First-principles data

Q: What does r²SCAN, against HSE06's band edges give for interstitial H in Ca3Al3Ge2TaO14 (P321)?
A: The donor level below the CBM is 1.82 eV, the acceptor ionization energy is 4.20 eV, the deepest defect transition level, from the nearer of the VBM and CBM is 1.82 eV and the defect formation energy of the +1 hydrogen interstitial at the valence band edge with respect to gaseous H2 is -2.44 eV.

Q: What does r²SCAN+rVV10 give for LiAg3Se2 (Pn-3m, No. 224)?
A: The modulus of rigidity (G) is 10 GPa and the elastic modulus is 30 GPa.

Q: What does r2SCAN give for KZr4O3 (R-3m, No. 166)?
A: The modulus of rigidity (G) is 82 GPa and the elastic modulus is 204 GPa.

Q: What does r2SCAN give for a dilute Cu solute in Ta2VRe3 (P63/mmc)?
A: The Cu solution energy E_sol is -0.20 eV, the enthalpy of solution of Cu at saturation is -0.20 eV, the ΔV per Cu atom is -2.7 Å^3 and the enthalpy of solution at saturation relative to that from the pure element is 0.00 eV.

Q: What does r2SCAN give for titanium dioxide (TiO2) (Pbcn, No. 60)?
A: The effective electron mass mn* in the direction of lowest mass is 1.62 m_0, the m*e along the heaviest axis is 1.95 m_0, the energy of the next band above the CBM at the same k-point, relative to the CBM is 0.03 eV, the smallest splitting between the lowest and next conduction bands near the conduction band minimum is 0.00 eV, the energy separation between the CBM and the opposite-spin conduction band edge is 0.00 eV and the hole effective mass in the lightest direction is 2.74 m_0.
Experimentally, TiO2 (anatase, I41/amd) has an electron mass of 1 m_e (single crystal) and a hole mass of 0.8 m_e.

Q: What does r2SCAN give for Nb6Ni8Sn9 (F-43m, No. 216)?
A: The magnetic moment is 0.0 Bohr magnetons per atom.

Q: What does r²SCAN+rVV10 give for ZnAl6As4Se4 (F-43m, No. 216)?
A: The theoretical density is 3.99 g/cm^3, the energy relative to competing phases is 26 meV per atom and the cohesive energy Ec is 3.90 eV atom⁻¹.

Q: What does r2SCAN give for ScIrS3 (R-3)?
A: The modulus of rigidity (G) is 56 GPa and the elastic modulus is 145 GPa.

Task: estimate the r2SCAN result for SrB12O19 (Pmn21, No. 31).
Answer: modulus of rigidity (G) 153 GPa and elastic modulus 350 GPa

Q: What does r2SCAN give for La15MoO16Se4S8 (Pmm2, No. 25)?
A: The maximum local moment m_max is 1.50 μB, the saturation magnetisation μ_0M_s is 0.00 T and the ferromagnetic stabilization energy relative to the lowest competing magnetic order is -2 meV per magnetic atom.

Q: What does r²SCAN+rVV10 give for the (100) RbYGeO4 surface (Pnma, No. 62)?
A: The γ_surf is 0.4 J m-2.

Task: estimate the r²SCAN+U result for Ni3TeO6-type Mn2ScSbO6.
Answer: ΔEf -2.4 eV atom⁻¹

Q: What does r2SCAN give for NiAs-type rhodium monotelluride?
A: The average volume per atom is 20 Å^3/atom.
Experimentally, it has a volume of 19.51 Å³/atom (diffraction).

Task: estimate the r2SCAN result for the (112) surface of LaSi2 (P42/mmc).
Answer: E_vac − EF 3.7 eV

Task: estimate the r2SCAN result for Ta2N3 (Cmcm, No. 63).
Answer: ΔEf -1.2 eV atom⁻¹

Q: What does r2SCAN give for MgSnI4 (P2/m, No. 10)?
A: The electronic contribution to the dielectric constant from r2SCAN is 4.79.